crystal & space group & method & remark & result & lab value \\
\hline
K3SeO4H & P-43m & DFT-PBEsol & - & hole conductivity effective mass (directional harmonic mean) 1.838 m_0; isotropic shear modulus μ (Hill approximation) 14.28 GPa; polycrystalline Young's modulus (Hill) 36.29 GPa; elastic constant C$_{11}$ 41.00 GPa; elastic constant C$_{12}$ 19.05 GPa & - \\
Sr$_{2}$AuO$_{2}$Br & R$\bar{3}$m & r2SCAN+D4 & doubtful & hole conductivity effective mass (directional harmonic mean) 6.381 m_0 & - \\
In$_{3}$GaSe$_{4}$ & R3m & r2SCAN+D3(BJ) & - & hole conductivity effective mass (directional harmonic mean) 0.238 m_0 & - \\
GeSb$_{4}$STe$_{6}$ & P$\bar{3}$m1 & DFT (LDA) & doubtful: the gap is so narrow that the bands may be inverted & hole conductivity effective mass (directional harmonic mean) 0.110 m_0 & - \\
SnGe$_{4}$SSe$_{4}$ & R3m & DFT-r2SCAN & - & hole conductivity effective mass (directional harmonic mean) 0.320 m_0 & - \\
Zn$_{4}$Se$_{3}$Te & Cm & DFT-r2SCAN & - & hole conductivity effective mass (directional harmonic mean) 0.316 m_0 & - \\
Pb2SnSiAs4 & I-4 & BEEF-vdW & doubtful: the gap is so narrow that the bands may be inverted & hole conductivity effective mass (directional harmonic mean) 0.549 m_0 & - \\
SrMg$_{2}$As$_{2}$O$_{8}$ & R$\bar{3}$ & AM05 & - & hole conductivity effective mass (directional harmonic mean) 2.923 m_0 & - \\
Sn$_{3}$SSe$_{5}$ & P3m1 & rVV10 & doubtful: the gap is so narrow that the bands may be inverted & hole conductivity effective mass (directional harmonic mean) 0.560 m_0 & - \\
yttrium orthotantalate & P4/nbm & EV93 & doubtful & hole conductivity effective mass (directional harmonic mean) 6.507 m_0 & - \\
ScAgZrS$_{4}$ & Imma & DFT-PBEsol & - & hole conductivity effective mass (directional harmonic mean) 0.318 m_0; isotropic shear modulus μ (Hill approximation) 24.71 GPa; polycrystalline Young's modulus (Hill) 67.21 GPa; VRH Poisson's ratio 0.360; polycrystalline longitudinal sound velocity 5.214 km s⁻¹ & - \\
YAgS$_{2}$ & P3m1 & DFT-r2SCAN & - & hole conductivity effective mass (directional harmonic mean) 0.995 m_0 & - \\
Mg3ZnSeTe3 & Cm & DFT-PBEsol & - & hole conductivity effective mass (directional harmonic mean) 0.380 m_0; isotropic shear modulus μ (Hill approximation) 14.54 GPa; polycrystalline Young's modulus (Hill) 39.02 GPa; VRH Poisson's ratio 0.342; polycrystalline longitudinal sound velocity 3.830 km s⁻¹ & - \\
B$_{2}$Al$_{2}$NAsP$_{2}$ & C2 & MS1 & - & hole conductivity effective mass (directional harmonic mean) 0.362 m_0; enthalpy of mixing ΔH$_{mix}$ from the C2 end members B$_{2}$Al$_{2}$NP$_{3}$ and B$_{2}$Al$_{2}$NAs$_{3}$ -20.16 meV atom⁻¹ & - \\
ZnAgGaTe$_{3}$ & Cm & DFT-r2SCAN & doubtful & hole conductivity effective mass (directional harmonic mean) 0.185 m_0 & - \\
FrMnCl$_{3}$ & P6$_{3}$/mmc & MGGAC & not the ground state; doubtful & hole conductivity effective mass (directional harmonic mean) 2.351 m_0 & - \\
tetragonal Zn4SSeTe2 & I-42m & r2SCAN+D3(BJ)-ATM & - & hole conductivity effective mass (directional harmonic mean) 0.271 m_0 & - \\
scandium orthoniobate & Cmc2$_{1}$ & DFT-HSE06 & doubtful & hole conductivity effective mass (directional harmonic mean) 1.831 m_0 & - \\
CsK$_{2}$InCl$_{4}$ & P2/m & TASK & doubtful & hole conductivity effective mass (directional harmonic mean) 2.838 m_0 & - \\
Sn$_{3}$SeS$_{5}$ & P3m1 & SG4 & - & hole conductivity effective mass (directional harmonic mean) 0.513 m_0 & - \\
Cs$_{2}$HgTe$_{2}$ & I4/mmm & DFT-r2SCAN & - & hole conductivity effective mass (directional harmonic mean) 0.999 m_0; median optical transition energy E$_{med}$ 4.875 eV & - \\
Cu$_{2}$InAlO$_{4}$ & C2/m & PBEsol+U & doubtful & hole conductivity effective mass (directional harmonic mean) 1.812 m_0 & - \\
K$_{2}$GaInO$_{4}$ & P2/m & DFT-r2SCAN & doubtful & hole conductivity effective mass (directional harmonic mean) 1.390 m_0 & - \\
BaZnBiH & P3m1 & LAK & - & hole conductivity effective mass (directional harmonic mean) 0.083 m_0 & - \\
SrMg2PAs & I4mm & DFT-r2SCAN & - & hole conductivity effective mass (directional harmonic mean) 0.470 m_0 & - \\
CaCdO$_{2}$ & R$\bar{3}$m & mTASK & - & hole conductivity effective mass (directional harmonic mean) 0.846 m_0 & - \\
VAsO5 & P4/nmm & vdW-DF2 & - & hole conductivity effective mass (directional harmonic mean) 1.862 m_0 & - \\
aluminium monoxycarbide & P$\bar{4}$m2 & DFT-PBEsol & - & hole conductivity effective mass (directional harmonic mean) 0.690 m_0; isotropic shear modulus μ (Hill approximation) 92.28 GPa; polycrystalline Young's modulus (Hill) 231.1 GPa; elastic constant C$_{11}$ 325.7 GPa; elastic constant C$_{12}$ 80.49 GPa & - \\
copper indium selenide & I$\bar{4}$2m & DFT-PBEsol & - & hole conductivity effective mass (directional harmonic mean) 2.012 m_0; isotropic shear modulus μ (Hill approximation) 8.78 GPa; polycrystalline Young's modulus (Hill) 23.22 GPa; elastic constant C$_{11}$ 34.72 GPa; elastic constant C$_{12}$ 27.60 GPa; elastic constant C$_{13}$ 11.43 GPa & CuInSe2 (I-42d): shear modulus = 21.81 GPa (polycrystal, 295 K, from pulse-echo speeds of sound); CuInSe2 (chalcopyrite, I-42d): hole mass = 0.71 m_e (300 K), Young's modulus = 68.8 GPa (ultrasound) \\
BaSrPb$_{2}$Br$_{8}$ & P$\bar{1}$ & rVV10 & - & hole conductivity effective mass (directional harmonic mean) 1.067 m_0; isotropic shear modulus μ (Hill approximation) 7.22 GPa; polycrystalline Young's modulus (Hill) 19.02 GPa; Γ-point frequency of the computational cell's topmost phonon branch 153.4 cm^-1; enthalpy of mixing ΔH$_{mix}$ from the C2/m end members SrPbBr$_{4}$ and BaPbBr$_{4}$ 1.619 meV atom⁻¹; VRH Poisson's ratio 0.317 & - \\
Na$_{2}$CdSnO$_{4}$ & I$\bar{4}$ & TASK & doubtful & hole conductivity effective mass (directional harmonic mean) 1.851 m_0 & - \\
AgMgZnGaS$_{4}$ & I$\bar{4}$ & DFT-HSE06 & - & hole conductivity effective mass (directional harmonic mean) 0.748 m_0; enthalpy of mixing ΔH$_{mix}$ from the I$\bar{4}$2m end members AgZn$_{2}$GaS$_{4}$ and AgMg$_{2}$GaS$_{4}$ -0.021 meV atom⁻¹ & - \\